Computed values

Calculations on Fe8CoRhPt2 (C2/m, #12) with PBEsol+DMFT yield a largest paramagnetic-state d-shell local moment at long times of 2.476 μB and a maximum instantaneous local moment of a d shell of 2.735 μB. Calculations on Te substituting for P (9-fold site) in MgCo6P4 (P-6m2) (1 in 12) with DFT-PBEsol yield a density of electronic states g(E) within roughly 0.4 eV on either side of the Fermi level of 0.610 states/eV per atom. Calculations on Zr5RuFe4(101) surface (P4/mmm, #123) (6.2 Å film) with hybrid DFT (HSE06) (remark: doubtful: it includes the strain energy of another functional's geometry) yield a surface energy per unit area of 1.91 J m-2. With optB88-vdW, we obtain for a substitutional indium impurity at the gold site in NbAu2 (P6/mmm, #191) (1 in 18) (remark: doubtful: it includes the strain energy of another functional's geometry) a substitution energy E_sub of 0.65 eV. Calculations on Fe4ZnGa(010) surface (C2/m, #12) (6.0 Å film) with DFT (r2SCAN) yield a density of electronic states g(E) within roughly 0.2 eV on either side of the Fermi level of 0.557 states/eV per atom, a spin polarisation of the electronic states near the Fermi level of -37.00 % and a largest atomic spin magnetic moment of 2.932 μB. Calculations on F substituting for O (2-fold site) in MgMoO4 (C2/c) (1 in 24) with r²SCAN+D3(BJ) yield a lattice parameter a of 6.271 Å, a b of 12.00 Å, a cell parameter along the c axis of 4.847 Å and a per-atom volume change ΔV/V0 of 0.043 %. With DFT (r2SCAN), we obtain for Br substituting for Cl in RbGeF2Cl (P21/m) (1 in 6) a substitution energy E_sub of 0.39 eV. With DFT (r2SCAN), we obtain for NaScBi2O6 (R3, #146) an E_form of -1.89 eV atom⁻¹. Calculations on Sr2RuH6(110) surface (Fm-3m, #225) (8.0 Å film) with hybrid DFT (HSE06) yield a theoretical minimum direct band gap of 2.848 eV. With PET-OMAD-S (machine-learned potential), we obtain for Sr3InAlSi2(010) surface (Imm2, #44) (7.2 Å film) a surface energy per unit area of 0.74 J m-2. With DFT (LDA), we obtain for Ru3CuAl4 (P4/mmm, #123) (remark: doubtful: it includes the strain energy of another functional's geometry) an E_form of -0.59 eV atom⁻¹. Calculations on the (100) surface plane of Ta2Si (ditantalum silicide) (I4/mcm, #140) (9.2 Å film) with DFT (r2SCAN) yield a density of electronic states g(E) within roughly 0.2 eV on either side of the Fermi level of 0.783 states/eV per atom. With hybrid DFT (HSE06), we obtain for YSc2Ni3(110) surface (P4/mmm, #123) (9.0 Å film) (remark: doubtful: it includes the strain energy of another functional's geometry) a surface energy per unit area of 1.20 J m-2. With hybrid DFT (HSE06), we obtain for Ca3Ga4Si2(110) surface (C2/m, #12) (7.8 Å film) a work function Φ of 4.09 eV. With HSE12, we obtain for a substitutional sulfur impurity at the tellurium site (site 1 of 5) in MgCd5SeTe5 (Pm, #6) (1 in 10) a theoretical largest gap near EF of 1.779 eV and a theoretical electronic gap between occupied and empty levels of 1.779 eV. With DFT (r2SCAN), we obtain for a neutral Ru vacancy (site 3 of 5) in Ru5Rh4Pt (Pm) (40-atom cell) a density of electronic states g(E) within roughly 0.4 eV on either side of the Fermi level of 1.150 states/eV per atom. Calculations on Zr2AsN(110) surface (P4/mmm, #123) (5.0 Å film) with rev-vdW-DF2 yield a work function Φ of 4.04 eV. With DFT-PBEsol, we obtain for Zr3Ti2N5(010) surface (Immm, #71) (4.4 Å film) (remark: doubtful) a density of electronic states g(E) within roughly 0.2 eV on either side of the Fermi level of 0.451 states/eV per atom. With DFT (r2SCAN), we obtain for the (11-20) surface of Cd4ZnS5 (R3m) (6.1 Å film) a surface energy per unit area of 0.48 J m-2. With DFT (r2SCAN), we obtain for BaVRuO6 (P312, #149) (remark: not the ground state) a cell volume per atom of 14.4 Å^3/atom. Calculations on RhTeS2(10-10) surface (R-3m, #166) (10.2 Å film) with DFT (r2SCAN) yield a density of electronic states g(E) within roughly 0.2 eV on either side of the Fermi level of 0.313 states/eV per atom. Calculations on CaAg2Sn (Pmmn, #59) with DFT (r2SCAN) (remark: doubtful: it relaxed to a cell whose proportions differ from the given one's by over 8%) yield a cell volume per atom of 22.8 Å^3/atom. Calculations on neutral silver on the palladium site in Sr5Pd2Ag (Fmmm, #69) (32-atom cell) with DFT (r2SCAN) yield an average nearest-neighbor outward relaxation at the defect site of 0.064 Å and a maximum change in position of a host atom of 0.081 Å. Calculations on a neutral vacant gallium site (4-fold site) in ScInGa2O6 (Cm, #8) (30-atom cell) with hybrid DFT (HSE06) yield a theoretical largest gap near EF of 2.541 eV, a theoretical electronic gap between occupied and empty levels of 2.541 eV, a total magnetic moment per cell of 3 μB and a largest atomic spin magnetic moment of 0.845 μB. Calculations on neutral iron on the nickel site in Sr2FeNiO6 (Fm-3m, #225) (40-atom cell) with hybrid DFT (HSE06) yield a largest atomic spin magnetic moment of 3.351 μB. With PET-OMAD-S (machine-learned potential), we obtain for KSnBr3 (potassium tin tribromide) (Cmcm, #63) a cell volume per atom of 32.9 Å^3/atom. With SevenNet-0 (machine-learned potential), we obtain for a neutral vacant hafnium site (site 6 of 8) in Hf8CN5 (Cm, #8) (28-atom cell, from the pure elements) an E_form of 2.70 eV. With WC, we obtain for HfRuPtSi2(100) surface (I-4m2, #119) (3.9 Å film) (remark: doubtful) a density of electronic states g(E) within roughly 0.2 eV on either side of the Fermi level of 0.413 states/eV per atom. With AM05, we obtain for TaW (P-1, #2) a density of electronic states g(E) within roughly 0.4 eV on either side of the Fermi level of 0.709 states/eV per atom. Calculations on the (100) surface of La3Ni7Cu2 (C2/m) (4.1 Å film) with hybrid DFT (HSE06) yield a density of electronic states g(E) within roughly 0.2 eV on either side of the Fermi level of 0.253 states/eV per atom. With hybrid DFT (HSE06), we obtain for a substitutional gold impurity at the vanadium site in zircon lutetium vanadate (1 in 8) a theoretical largest gap near EF of 2.527 eV and a theoretical electronic gap between occupied and empty levels of 2.527 eV. Measurements on undoped LuVO4 (I41/amd) find a band gap of 3.87 eV (luminescence excitation spectra). With MACE-MPA-0 (machine-learned potential), we obtain for Pt4Au4MgAg7 (R3m, #160) a transverse sound velocity vt of the polycrystalline aggregate of 1.589 km/s and an elastic Debye temperature θD of 207.1 K.